Simulation summary

When ZnAuAgSiTe4 [No. 82] is calculated with AM05, the G_Hill is 16.30 GPa, the VRH-averaged elastic modulus E is 44.22 GPa, the stiffness matrix element C11 is 62.47 GPa, the stiffness matrix element C12 is 41.43 GPa, the stiffness matrix element C13 is 46.40 GPa and the stiffness matrix element C33 is 70.80 GPa.
We ran PBEsol+DMFT on Cr2B3 [No. 63] ([100]–[001] shear strain: +3.6%) and found that its maximum dynamically screened moment of a d shell in the paramagnetic state is 0.385 μB, its instantaneous d-shell moment (maximum over sites) is 1.926 μB and its effective mass enhancement is 1.326.
When Hg2SnPb2Se5 [No. 160] is calculated with N12 (remark: doubtful: it includes the strain energy of another functional's geometry), the enthalpy of formation is -0.27 eV per atom.
We ran r2SCAN on CrRh4 [I4/m] (-3% biaxial strain in the (001) plane) and found that its length of lattice vector a is 5.815 Å, its c lattice constant is 3.921 Å, its mass per unit volume is 11.62 g cm⁻³, its avg. NN distance rNN is 2.576 Å, its smallest first-neighbour distance of chromium is 2.576 Å and its maximum distance from Cr to its first-shell neighbors is 2.698 Å.
When SrAg2SnS3Se [P21] is calculated with r2SCAN, the average volume per atom is 24.8 Å3/atom.
When VAgO3 [No. 148] is calculated with r2SCAN (remark: doubtful), the average electron effective mass is 2.42 m₀.
When Co7Ti [No. 225] (-1.5% equibiaxial strain in (001)) is calculated with PBEsol, the average volume per atom is 10.6 Å3/atom.
When CdMg2CaTe3Se [No. 1] is calculated with HSE06, the computed Eg is 1.65 eV.
When In2Pt2Mg3 [No. 166] is calculated with r2SCAN, the average volume per atom is 19.2 Å3/atom.
We ran HSE06 on ordered Ba0.5Ca0.5Y2O4 [No. 216] and found that its computed Eg is 5.26 eV.
We ran LDA on FeBaSeO6 [No. 149] and found that its magnetic moment is 0.22 μB/atom.
We ran RPA@r2SCAN on CaBeO2 [No. 122] (remark: doubtful: it includes the strain energy of another functional's geometry) and found that its enthalpy of formation is -2.95 eV per atom.
We ran PBEsol on Re3Pt12Co [P4/mmm] and found that its average volume per atom is 14.7 Å3/atom.
We ran PBEsol on Sr2SbTaO6 [No. 225] (at 6 gigapascals) and found that its average volume per atom is 14.2 Å3/atom.
We ran PET-MAD-S 1.6 (machine-learned potential) on ordered Mg0.5Cd0.25Zn0.25O [No. 156] (+1.2% equibiaxial strain in (0001)) and found that its E_strain is 1.831 meV atom⁻¹ and its mean in-plane stress σ∥ (positive = tensile) is 1.822 GPa.
When Ti4C2SnPb [P2/m] is calculated with PBEsol, the D(E) averaged from about 0.2 eV below to about 0.2 eV above EF is 0.622 states/eV per atom.
When wurtz-stannite GaCd2AgS4 is calculated with PBEsol, the average electron effective mass is 0.12 m₀.
When MgHf2Pt4Zn [R-3m] is calculated with r2SCAN, the D(E) averaged from about 0.2 eV below to about 0.2 eV above EF is 0.459 states/eV per atom.
When As4Se2S3 [C2/c] (-1.2% uniaxial strain along [100]) is calculated with revPBE0, the onset energy of strong light absorption (abs. coeff. 10/μm) is 2.860 eV, the 589 nm reflectivity is 26.55 %, the 589 nm refractive index is 3.126, the 193 nm refractive index is 2.272 and the absorption index k at 193 nm is 1.805.
We ran PBEsol on LuLaO3 [No. 156] (-1.5% uniaxial deformation along [11-20]) and found that its static dielectric constant is 21.1. In the lab, unstrained LuLaO3 (perovskite, Pnma) shows a static permittivity of 22 (single crystal).
We ran SevenNet-0 (machine-learned potential) on CuCaSrO2F2 [No. 63] (remark: without LO-TO splitting) and found that its highest phonon wavenumber at q = 0 (without LO–TO splitting) is 481 cm^-1.
When Be2Cd3Se5 [No. 44] is calculated with DD-r2SCANH, the computed lowest direct bandgap is 2.497 eV.
When Al3Co4Si [No. 146] is calculated with r2SCAN+rVV10, the enthalpy of formation is -0.40 eV per atom.
We ran r2SCAN+D3(BJ) on C5H5BrClN [No. 29] and found that its average volume per atom is 12.3 Å3/atom. As measured, it has a volume of 12.89 Å³/atom (297 K, diffraction).